Simulation summary

When GaAl₂As₃ in I-4m2 (+1% uniaxial strain parallel to [001]) is calculated with DFT (r2SCAN), the length of lattice vector a is 4.002 Å, the c is 17.18 Å, the volumetric mass density is 4.207 g/cm3, the mean nearest-neighbour distance is 2.459 Å, the d_min(Ga–first shell) is 2.462 Å and the longest center-to-vertex distance in the Ga coordination polyhedron is 2.462 Å.

When chalcopyrite ZnSiAs₂ is calculated with DFT (LDA), the volume is 20.8 Å³ per atom.

We ran DFT (r2SCAN) on MgPt5 in Cmmm (+1.5% uniaxial strain along [100]) and found that its lowest optical-branch frequency at the BZ center (negative for an imaginary mode) is 86.06 1/cm.

When Rb5InC2O6F2 in Pm is calculated with DFT (r2SCAN), the mean distance between the indium site and the 8 closest atoms is 2.892 Å.

We ran DFT-PBEsol on Sr₂IrCd in Cm (+2.25% (001) biaxial strain) and found that its density of electronic states g(E) within roughly 0.2 eV on either side of the Fermi level is 0.699 states/eV per atom, its average band velocity magnitude at EF is 3.862 10⁵ m/s, its strain-induced change in total energy is 10.99 meV/atom and its average of the two in-plane principal stresses (tension taken as positive) is 2.181 GPa.

We ran HSEsol+SOC on LaOsSi₃ in I4mm and found that its density of electronic states g(E) within roughly 0.2 eV on either side of the Fermi level is 0.309 states/eV per atom.

We ran DFT (LDA) on Zn₃Hg₃SeTe₅ in Pmm2 (remark: doubtful: it includes the strain energy of another functional's geometry) and found that its formation energy from the elements is -0.27 eV per atom.

We ran AM05 on Sr₂PtAl in Amm2 and found that its calculated bandgap energy is 0.00 eV.

When YSc2GaN4 in Pmmm is calculated with DFT-PBEsol, the lowest optical-branch frequency at the BZ center (negative for an imaginary mode) is -119.7 1/cm.

When stannite Cu2HgSiTe4 in I-42m is calculated with PET-MAD-S 1.6+D3(BJ) (machine-learned potential) (remark: without LO-TO splitting), the ω_max(Γ) is 350 1/cm.

When 4H-SiC (at 2.5 GPa) is calculated with TASK, the calculated bandgap energy is 2.95 eV. In the lab, SiC (4H polytype, P63mc) at ambient pressure shows a band gap of 3.26 eV.

We ran DFT (r2SCAN) on Fr₂AgBiBr₂Cl₄ in I4/mmm and found that its volumetric mass density is 5.250 g/cm3, its mean nearest-neighbour distance is 2.963 Å, its length of lattice vector a is 7.719 Å, its c is 11.30 Å, its average nearest-neighbor distance around Cl (CN = 2) is 2.729 Å and its average nearest-neighbor distance around Br (CN = 2) is 2.825 Å.

We ran RPA@r2SCAN on BSF in R3m and found that its formation energy from the elements is -1.62 eV per atom.

We ran DFT-PBEsol on Sc₂MoAlGa₂ in C2/m and found that its volume is 17.3 Å³ per atom.

When Cu4SSeTe2 in P3m1 (+1% biaxial strain in the (10-10) plane) is calculated with DFT-PBEsol, the lowest optical-branch frequency at the BZ center (negative for an imaginary mode) is 33.86 1/cm.

We ran DFT (LDA) on TaMo7 in Im-3m and found that its volume is 15.2 Å³ per atom.